Simulation summary

- InTe [P63/mmc], at 2 GPa: PET-OMat-S+D3(BJ) (machine-learned potential) mean atomic volume 33 Å³ per atom [measured: InTe (Fm-3m) at ambient pressure: volume = 29.22 Å³/atom (diffraction)]
- GaS, nanosheet, in the GaSe lattice: GGA-PBEsol calculated Eg (direct) 1.678 eV
- Co₅AgCu₂ [Pm], (100) plane strained biaxially by +1.6%: MACE-MPA-0 (machine-learned potential) mean atomic volume 12 Å³ per atom
- BaAs2 [P6/mmm]: LAK (remark: doubtful) average band velocity magnitude at EF 4.520 10⁵ m/s
- CdI2-type MgI2 [P-3m1], +1.6% biaxial strain in the (0001) plane: r²SCAN+D3(BJ) lowest optical phonon frequency at Γ (imaginary shown as negative) 65.74 1/cm
- AgSc₂S₄ [I4/mmm]: PET-OMat-S (machine-learned potential) mean atomic volume 22 Å³ per atom
- ordered Sn₀.₂₅Ge₀.₇₅O₂ [C2]: r²SCAN+rVV10 (remark: doubtful: it includes the strain energy of another functional's geometry) E_f -1.7 eV/atom
- TaSnS₂Se₂ [P3m1]: PBE+D3(BJ) mean atomic volume 22 Å³ per atom
- ordered AlSe₀.₅S₀.₅ [P6̄m2], in the Ga₂SeS lattice: PBE+D3(BJ) calculated energy band gap 1.0 eV
- ordered Hf₀.₅Ti₀.₅SiO₄ [I4̄m2], (001) plane strained biaxially by -2.4%: GGA-PBEsol (remark: doubtful) electron effective mass 2.96 m_0
- GaVC2 [P3m1], +1.2% biaxial strain in the (0001) plane: DFT-LDA average DOS within approximately ±0.2 eV of the Fermi level 0.289 states/eV per atom
- Ni2Co3Al5 [P-6m2], on the lattice of Ru2Co3Al5: DFT-LDA average DOS within approximately ±0.2 eV of the Fermi level 0.973 states/eV per atom, near-EF spin polarization -59.31 %, largest local magnetic moment (spin contribution) 1.740 μB